Computed values

Calculations on SrAl2C2 (P-3m1, trigonal) with DFT (LDA) yield a calculated band gap of 0.4 eV.
When unstrained NbSe2 (P63/mmc) is measured, the band gap is 0 eV (a metal, no gap). Calculations on 3R-NbSe2 (R3m, rhombohedral) (biaxially strained by -0.5% in the (0001) plane) with rVV10 yield a calculated band gap of 0.0 eV.